When RbF (Fm-3m) is measured, the volume is 22.43 Å³/atom (diffraction). At the DFT (PBEsol) level, B1 rubidium fluoride shows a volume of 22.1 Å³ per atom.
According to BLYP+D3, monoclinic GaAl₂PSb₂ (Cm, no. 8) has a volume of 27.3 Å³ per atom.
As measured, unstrained In (I4/mmm) has a volume of 25.49 Å³/atom (diffraction). According to DFT (PBEsol), tetragonal indium (In) (I4/mmm, no. 139) ((001) biaxial strain, ε = +1.5%) has a volume of 25.9 Å³ per atom.
As measured, unstrained GaN (P63mc) has a volume of 11.52 Å³/atom (diffraction). According to PET-MAD-S 1.6 (machine-learned potential), wurtzite gallium nitride (P6₃mc, no. 186) ((0001) biaxial strain, ε = -0.75%) has a volume of 11.2 Å³ per atom.
In the lab, Ca3NGe (Pm-3m) shows a volume of 21.53 Å³/atom (diffraction). At the PET-OMAD-S (machine-learned potential) level, Ca3NGe (Pm-3m) shows a volume of 21.5 Å³ per atom.
According to DFT (PBEsol), half-Heusler titanium cobalt antimonide ((001) biaxial strain, ε = +1.2%) has a volume of 16.7 Å³ per atom.
According to DFT (PBEsol), rhombohedral Si₅Sn (R32, no. 155) has a volume of 17.3 Å³ per atom.
At the DFT-LDA level, BeZn2S3 (P3m1) (+3% biaxial strain in the (10-10) plane) shows a volume of 17.6 Å³ per atom.